{"compound": "gamma-titanium monohydride", "space_group": "P4₂/mmc", "system": "pressurized to 2.5 GPa", "method": "DFT (PBEsol)", "density of states within about 0.2 eV of the Fermi level [states/eV per atom]": 0.555, "mean Fermi velocity [10⁵ m/s]": 2.598}
{"compound": "trigonal Re₂SeTe₃", "space_group": "P3m1", "method": "DFT (LDA)", "density of states within about 0.2 eV of the Fermi level [states/eV per atom]": 1.035, "largest spin moment on one atom [μB]": 0.000}
{"compound": "cubic WS₃ (tungsten(VI) sulfide)", "space_group": "Pm3̄m", "method": "DFT (r2SCAN)", "density of states within about 0.2 eV of the Fermi level [states/eV per atom]": 0.601, "mean Fermi velocity [10⁵ m/s]": 5.676}
{"compound": "B2 ruthenium monoaluminide", "method": "optB88-vdW", "density of states within about 0.2 eV of the Fermi level [states/eV per atom]": 0.833, "mean Fermi velocity [10⁵ m/s]": 5.326, "shear modulus (Hill average) [GPa]": 101.8, "Young's modulus (Hill average) [GPa]": 260.2, "elastic constant C11 [GPa]": 303.9, "elastic constant C12 [GPa]": 140.6, "lab value": "shear modulus 106 GPa (polycrystal, experimental column of Table 8), Young's modulus 267 GPa"}
{"compound": "VWO5", "space_group": "I4mm", "method": "DFT (PBE)", "density of states within about 0.2 eV of the Fermi level [states/eV per atom]": 0.310}
{"compound": "orthorhombic TiSiCSn", "space_group": "Pmm2", "method": "rev-vdW-DF2", "density of states within about 0.2 eV of the Fermi level [states/eV per atom]": 0.734, "mean Fermi velocity [10⁵ m/s]": 2.410, "spin polarisation near the Fermi level [%]": 5.85, "largest spin moment on one atom [μB]": 0.684}
{"compound": "trigonal SnCs₂SiO₄", "space_group": "P3̄m1", "method": "DFT (LDA)", "density of states within about 0.2 eV of the Fermi level [states/eV per atom]": 0.365}
{"compound": "trigonal Ta₂CN", "space_group": "P3m1", "method": "DFT (LDA)", "density of states within about 0.2 eV of the Fermi level [states/eV per atom]": 0.592}
{"compound": "tetragonal tantalum titanium nitride TaTiN", "space_group": "P4/nmm", "method": "DFT (r2SCAN)", "density of states within about 0.2 eV of the Fermi level [states/eV per atom]": 0.788}
{"compound": "CoNi3Ge2Si2", "space_group": "P4mm", "system": "-1.6% uniaxial strain along [001]", "method": "SCAN", "density of states within about 0.2 eV of the Fermi level [states/eV per atom]": 0.197}
{"compound": "orthorhombic Fe₃Co₂Ni intermetallic", "space_group": "Cmmm", "system": "using the Fe₃Co₂Pd cell parameters", "method": "DFT (PBEsol)", "density of states within about 0.2 eV of the Fermi level [states/eV per atom]": 1.047, "spin polarisation near the Fermi level [%]": -71.51, "largest spin moment on one atom [μB]": 2.845}
{"compound": "trigonal ReMo₂S₅Se", "space_group": "P3m1", "system": "[11̄00], [0001] shear strain component = +5.4%", "method": "PBE+D3(BJ)", "density of states within about 0.2 eV of the Fermi level [states/eV per atom]": 0.361, "spin polarisation near the Fermi level [%]": 23.34, "largest spin moment on one atom [μB]": 0.433, "energy relative to the unstrained cell [meV/atom]": 4.618, "shear stress [GPa]": 1.660}
{"compound": "monoclinic cobalt palladium silicide CoPdSi₂", "space_group": "P2₁/m", "system": "[100], [010] shear strain component = +3.6%", "method": "DFT (PBE)", "density of states within about 0.2 eV of the Fermi level [states/eV per atom]": 0.329, "energy relative to the unstrained cell [meV/atom]": 5.485, "shear stress [GPa]": 3.636}
{"compound": "orthorhombic Pt₂SiGe", "space_group": "Pmc2₁", "method": "DFT (r2SCAN)", "density of states within about 0.2 eV of the Fermi level [states/eV per atom]": 0.228}
{"compound": "tetragonal ThSbTe", "space_group": "P4/nmm", "system": "biaxially strained by -1% in the (100) plane", "method": "DFT (r2SCAN)", "remark": "doubtful", "density of states within about 0.2 eV of the Fermi level [states/eV per atom]": 0.429}
{"compound": "tetragonal ruthenium niobium nitride RuNbN₂", "space_group": "P4/mmm", "method": "SCAN", "density of states within about 0.2 eV of the Fermi level [states/eV per atom]": 0.287, "mean Fermi velocity [10⁵ m/s]": 6.236}
{"compound": "RhCo4", "space_group": "I4/mmm", "method": "DFT (PBE)", "density of states within about 0.2 eV of the Fermi level [states/eV per atom]": 1.252, "spin polarisation near the Fermi level [%]": -46.95, "largest spin moment on one atom [μB]": 1.670}
{"compound": "tantalum molybdenum telluride TaMoTe₄", "system": "atomically thin sheet", "method": "DFT (PBEsol)", "density of states within about 0.2 eV of the Fermi level [states/eV per atom]": 0.729}
{"compound": "Tc", "space_group": "Im-3m", "method": "DFT (PBE)", "density of states within about 0.2 eV of the Fermi level [states/eV per atom]": 1.436, "mean Fermi velocity [10⁵ m/s]": 5.718, "energy relative to the fcc structure [meV/atom]": 183.6}
{"compound": "tetragonal Mn₃Al intermetallic", "space_group": "I4/mmm", "system": "biaxially strained by -1% in the (001) plane", "method": "DFT (PBEsol)", "density of states within about 0.2 eV of the Fermi level [states/eV per atom]": 0.963, "mean Fermi velocity [10⁵ m/s]": 2.598, "spin polarisation near the Fermi level [%]": -46.83, "largest spin moment on one atom [μB]": 2.406, "energy relative to the unstrained cell [meV/atom]": 0.931, "mean in-plane stress, positive in tension [GPa]": -1.252}
{"compound": "rock salt columbium carbide", "system": "using the NbN cell parameters", "method": "LAK", "density of states within about 0.2 eV of the Fermi level [states/eV per atom]": 0.321, "mean Fermi velocity [10⁵ m/s]": 9.086}
{"compound": "hexagonal CoNi₄Cu₅ intermetallic", "space_group": "P6̄m2", "system": "-2.25% equibiaxial strain in (0001), other strain components zero", "method": "DFT (PBE)", "remark": "doubtful", "density of states within about 0.2 eV of the Fermi level [states/eV per atom]": 1.067, "energy relative to the unstrained cell [meV/atom]": 16.57, "mean in-plane stress, positive in tension [GPa]": -11.27}
{"compound": "trigonal tin germanide SnGe₅", "space_group": "P3m1", "system": "pressurized to 6 GPa", "method": "DFT (PBE)", "density of states within about 0.2 eV of the Fermi level [states/eV per atom]": 0.039}
{"compound": "monoclinic Mo₃TaCN", "space_group": "Cm", "system": "biaxially strained by +2.25% in the (001) plane", "method": "SCAN", "density of states within about 0.2 eV of the Fermi level [states/eV per atom]": 0.591}
{"compound": "tetragonal yttrium nickel silicide YNi₂Si₂", "space_group": "I4/mmm", "method": "PW91", "density of states within about 0.2 eV of the Fermi level [states/eV per atom]": 0.625}
{"compound": "KNi2PBr", "space_group": "I4mm", "system": "at 4 GPa", "method": "TPSS", "density of states within about 0.2 eV of the Fermi level [states/eV per atom]": 0.656}
{"compound": "orthorhombic tungsten tantalum nitride WTa₃N₂", "space_group": "Imm2", "method": "DFT (r2SCAN)", "density of states within about 0.2 eV of the Fermi level [states/eV per atom]": 0.369}
{"compound": "B2 GaCo", "method": "WC", "density of states within about 0.2 eV of the Fermi level [states/eV per atom]": 0.707, "mean Fermi velocity [10⁵ m/s]": 2.475}
{"compound": "Al (aluminium)", "method": "PBEsol+SOC", "density of states within about 0.2 eV of the Fermi level [states/eV per atom]": 0.400, "mean Fermi velocity [10⁵ m/s]": 15.02}
{"compound": "rhombohedral ruthenium nickel silicide RuNi₃Si₄", "space_group": "R3", "method": "r2SCAN+rVV10", "density of states within about 0.2 eV of the Fermi level [states/eV per atom]": 0.304}
{"compound": "rhombohedral V₂Hf₃CN₄", "space_group": "R3̄m", "method": "WC", "density of states within about 0.2 eV of the Fermi level [states/eV per atom]": 0.456}
{"compound": "rutile iridium(IV) oxide", "system": "+1% [001] uniaxial strain", "method": "DFT (PBE)", "density of states within about 0.2 eV of the Fermi level [states/eV per atom]": 0.519, "energy relative to the unstrained cell [meV/atom]": 1.644, "uniaxial stress, positive in tension [GPa]": 4.919}